First-principles data

* NaLiAl3SbTe4 in #6: the study of doping limits (r²SCAN+rVV10, against HSE06's band edges) n-type doping limit below the CBM 0.55 eV, VBM-referenced Fermi energy at the hole-doping limit 0.27 eV, lower of the n-type and p-type doping limits 0.27 eV
* Y2ThSiON4 in #140: DFT-r2SCAN bulk modulus K 198 GPa
* Ba3In4O9 in #155: r²SCAN, without spin-orbit coupling, over all directions electron effective mass 0.28 m_0
* Cs3ScTe3 in C2/m: r²SCAN+rVV10 weighted surface energy γ̄ (Wulff shape) 0.23 J/m2, fraction of the Wulff shape covered by the predominant {hkl} family 44 %, Wulff shape flatness 1.34, elongation of the equilibrium crystal shape 1.31, sphericity of the Wulff shape 0.88, ΔEf (5 nm particle) -1.301 eV atom⁻¹
* thorium pyrophosphate (ThP2O7) in #4: DFT-HSE06 computed Eg^dir 7.32 eV, computed fundamental gap including spin–orbit effects 7.30 eV
* WOs2Ir in #63: DFT-r2SCAN bulk modulus K 391 GPa
* Co3Ir4Al(112) surface in #123: DFT-r2SCAN (remark: on (112), O next to Al and Ir, H to Co and Ir) r2SCAN dissociative adsorption energy of H2O (adjacent fragments) -0.74 eV
* calcium oxide (CaO) in #194, (20-23) slab: DFT-r2SCAN surface energy per unit area 1.17 J/m2; vs experimental value: CaO (Fm-3m): mean surface energy = 1.31 J/m² (296 K, total surface energy, heat of solution)
* Ti3Mo4 in R-3m: DFT-r2SCAN formation energy from the elements -0.10 eV atom⁻¹
* BeSi4O9 in Ccc2: DFT-r2SCAN net magnetization 0.00 μ_B/atom
* Li3Y7Ge2S8 in P1: r²SCAN, from the elastic constants polycrystalline longitudinal sound velocity 5.34 km/s, vt (polycrystal) 3.19 km/s, Debye temperature θD calculated from elastic constants 374 K
* Y3O3SeF in #166: r²SCAN+rVV10 density 5.34 g/cm3, energy above the convex hull of competing phases 55 meV/atom, E_coh 6.84 eV atom⁻¹
* Zn15PdSn8O32 in P-1: r²SCANh atomic volume 11.6 A^3/atom
* AgInGeS4(100) surface in #82: DFT-r2SCAN IP 6.54 eV
* Y3VO6 in R-3: r²SCAN+U bulk modulus K 159 GPa
* potassium niobate (KNbO3) in #160: DFT-HSE06 formation energy from the elements -1.89 eV atom⁻¹; vs experimental value: KNbO3 (orthorhombic perovskite, Amm2): formation enthalpy = -1336 kJ/mol (powder, 298 K, oxide melt solution calorimetry with thermochemical cycle)
* Lu2ZnSe4(311) surface in #227: DFT-r2SCAN surface energy per unit area 0.65 J/m2
* BaCaPd4Si4(001) surface in #129, another cut: DFT-r2SCAN surface energy per unit area 0.97 J/m2
* SiTeS in #14: r²SCAN+D4 net magnetization 0.00 μ_B/atom
* K7La5H2O10(0001) surface in #164: DFT-r2SCAN surface energy per unit area 0.60 J/m2
* CaReO4 in #88: DFT-r2SCAN maximum local magnetic moment 0.32 μB, magnetization 0.00 T, energy change from FM to the most stable non-FM ordering -9 meV per magnetic atom
* Hf3Ti in #187, slab: large: DFT-r2SCAN r²SCAN ΔE_ads(Cl) -3.03 eV
* Hf5TaPt6In4Sb2 in #5: DFT-r2SCAN formation energy from the elements -0.91 eV atom⁻¹
* Y6Ti21C26 in #225: DFT-r2SCAN formation energy from the elements -0.68 eV atom⁻¹